Computed values

Formula, Symmetry, System, Theory, Remark, Result, lab value
In₃SSe₂, Cm, "two-dimensional (2D) nanosheet, 1 monolayer", PBE+D3(BJ), -, formation energy -0.5 eV/atom, -
(100) t-zirconium dioxide surface, -, slab thickness = 3.6 Å, hybrid DFT (HSE06), -, calculated smallest direct gap 5.215 eV, "ZrO2 (tetragonal, P42/nmc): smallest direct gap 5.87 eV (film, nanostructure, 5 nm layers in Al2O3 nanolaminate, Al2O3 absorption subtracted, optical transmission and reflection)"
SSeW, P3̄m1, "two-dimensional (2D) nanosheet, 1 monolayer", vdW-DF-cx, -, calculated band gap 1.8 eV, "SSeW (P3m1): optical gap 1.9 eV (film, 1 layer, 0 K, photoluminescence)"
(111) lithium arsenide surface, Pm3̄m, slab thickness = 9.1 Å, DFT (LDA), -, density of states within about 0.2 eV of the Fermi level 0.387 states/eV per atom, -
Nd₂NiO₄, I4/mmm, "N_O (4-fold site), 12.5% N-doped", DFT-PBEsol, -, lattice constant a 3.822 Å; lattice constant c 11.85 Å; mean distance from the doped site to its 4 nearest neighbours 2.253 Å; change in volume per atom -0.414 %, -
Bi₄Sb₂Se₃Te₆, Cm, "two-dimensional (2D) nanosheet, 1 monolayer", PET-OMAD-S+D3(BJ) (machine-learned potential), -, formation energy -0.1 eV/atom, -
C₂SiW, P3m1, "Va_C⁰ (next to 1 Si and 3 W), 32-atom supercell", DFT-PBEsol, -, density of states within about 0.4 eV of the Fermi level 0.334 states/eV per atom, -
magnesium plumbide, P3̄m1, "Mgᵢ⁰, 27-atom supercell", DFT (r2SCAN), -, largest shift of a host atom 3.389 Å, -
NiTi₂, Fm3̄m, "Va_Ni⁰, 24-atom supercell", DFT-PBEsol, -, density of states within about 0.4 eV of the Fermi level 1.611 states/eV per atom, -
(112̄0) AgAl₂Cu surface, R3m, slab thickness = 8.6 Å, vdW-DF, -, density of states within about 0.2 eV of the Fermi level 0.363 states/eV per atom, -
ordered Ga₀.₅Al₀.₅N, P3m1, "Va_Al⁰ (site 1 of 3), vs. pure elements, 48 atoms/cell", PBE+D4, doubtful: it includes the strain energy of another functional's geometry, formation energy 9.2 eV, -
ordered W₀.₇₅Mo₀.₂₅Si₂, P2/m, "Va_W⁰ (site 2 of 2), vs. pure elements, 24 atoms/cell", DFT-PBEsol, -, formation energy 3.3 eV, -
(001) rock-salt magnesia surface, -, slab thickness = 8.3 Å, DFT-PBEsol, -, ionization energy 5.2 eV, MgO (Fm-3m): ionisation energy 6.7 eV (MIES)
In2AlP3, P3m1, -, DFT-PBE, -, calculated band gap 1.1 eV, -
platinum(IV) sulfide, P3̄m1, "two-dimensional (2D) nanosheet, 4 ML", hybrid DFT (HSE06), -, electron affinity 4.8 eV, -
Ge₃Si₄, P1, "Si_Ge⁰ (site 1 of 6), 28-atom supercell, Si-rich conditions", rSCAN, doubtful: it includes the strain energy of another functional's geometry, formation energy 0.0 eV, -
(100) MoNb surface, Cmmm, slab thickness = 6.5 Å, DFT-PBE, -, surface energy 3.1 J/m2, -
HfNi2Si2, I4/mmm, "(100) surface, 7.4 Å film", DFT (r2SCAN), doubtful: it includes the strain energy of another functional's geometry, surface energy 2.4 J/m2, -
ordered MgTe₀.₃₇₅S₀.₁₂₅Se₀.₅, R3̄m, -, DFT-PBEsol, -, volume 22 Å³/atom, -
(110) Heusler AgAuZn₂ surface, -, slab thickness = 8.8 Å, r²SCAN+rVV10, -, density of states within about 0.2 eV of the Fermi level 0.279 states/eV per atom, -
(001) AlMg surface, Fd3̄m, slab thickness = 6.4 Å, DFT-PBEsol, -, calculated band gap 0.0 eV, "bulk AlMg (phase not stated): band gap 0 eV (metallic, no gap)"
titanium monoselenide, -, "(100) slab, thickness ≈ 10 Å, S substituted for the outermost Se", DFT-PBE, -, density of states within about 0.2 eV of the Fermi level 0.800 states/eV per atom, -
(0001) rhombohedral antimony surface, -, slab thickness = 11.1 Å, DFT-PBEsol, doubtful, density of states within about 0.2 eV of the Fermi level 0.076 states/eV per atom, -
ordered Hf₀.₅Zr₀.₅S₂, P3̄m1, "Oᵢ⁰, (0001) biaxial strain ε = +1.5%, 24-atom cell, relative to the pure elements", PBE+D3(BJ), -, formation energy -1.3 eV, -
Cu₃Ni₂, R3̄m, -, DFT-PBEsol, -, lattice constant a 2.480 Å; lattice constant c 30.56 Å; density 9.426 g/cm³; mean distance to the nearest neighbour 2.480 Å; shortest distance between two atoms 2.480 Å, -
(110) ordered Mg₀.₇₅Zn₀.₂₅O surface, P4/mmm, slab thickness = 6.3 Å, DFT-PBEsol, -, electron affinity 2.5 eV, -
ordered Zr₀.₅Ti₀.₅Si, Pmn2₁, -, DFT (LDA), -, volume 16 Å³/atom, -
(001) rock-salt lead(II) selenide surface, -, slab thickness = 15.5 Å, DFT-PBE, -, electron affinity 3.8 eV, PbSe (Fm-3m): electron affinity 4.2 eV
(0001) AlSc₃ surface, P6₃/mmc, slab thickness = 5.0 Å, DFT (r2SCAN), -, surface energy 1.4 J/m2, -
CoCu₄Ni, R3̄m, "Ni_Co⁰, vs. pure elements, 24 atoms/cell", PET-OMat-S (machine-learned potential), -, formation energy -0.7 eV, -
wurtzite AlP, P63mc, -, DFT (LDA), -, calculated widest gap near the Fermi level 1.805 eV; calculated gap between filled and empty levels 1.805 eV, AlP (F-43m): band gap 2.45 eV (300 K)
(001) diamond cubic silicon surface, Fd3̄m, 4.1 Å thick hydrogen-passivated film, DFT-PBE, -, calculated band gap 2.3 eV, bulk Si (Fd-3m): band gap 1.1 eV (bulk)